ordered In₀.₇₅Ga₀.₂₅Se (space group Cm)
functional: r2SCAN+D3(BJ)-ATM
energy of formation: -0.65 eV per atom

NiBr₂ (space group P-3m1), initial structure: 1T (octahedral)
functional: PET-OMat-S (machine-learned potential)
remark: doubtful: it includes the strain energy of another functional's geometry
energy of formation: -0.52 eV per atom
experimental value: formation enthalpy = -212 kJ/mol (CdI2 type)

TiZrHf₂N₄ (space group P2/m)
functional: revPBE
remark: doubtful: it includes the strain energy of another functional's geometry
energy of formation: -1.51 eV per atom

Bi₆YNa (space group P4/mmm)
functional: PBEsol
energy of formation: -0.29 eV per atom

filled skutterudite Fe₄CeP₁₂
functional: PET-OMat-S (machine-learned potential)
energy of formation: -0.66 eV per atom

Zn₃MgS₃Se (space group Pm)
functional: revPBE
remark: doubtful: it includes the strain energy of another functional's geometry
energy of formation: -0.89 eV per atom

rock-salt CaSe (space group Fm-3m)
functional: PBE+D3
energy of formation: -2.09 eV per atom
experimental value: formation enthalpy = -368.2 kJ/mol (B1, 298.15 K)

Ti₃LaBa₂O₈ (space group P4/mmm)
functional: MACE-MPA-0 (machine-learned potential)
energy of formation: -3.16 eV per atom

Hg₃KO₂ (space group Pmma)
functional: PBE+D3
remark: doubtful: it includes the strain energy of another functional's geometry
energy of formation: -0.14 eV per atom

ordered Si₀.₅Ge₀.₅ (space group Pm)
functional: LDA
energy of formation: 0.03 eV per atom

PbSrO₃ (space group Pm-3m)
functional: PBEsol
energy of formation: -1.68 eV per atom
experimental value: PbSrO3 (Pnma): formation enthalpy = -949.4 kJ/mol (powder, 298.15 K, isoperibol solution calorimetry in 6M HCl)

Ag₂BaSe₂ (space group I4/mmm)
functional: LDA
energy of formation: -0.93 eV per atom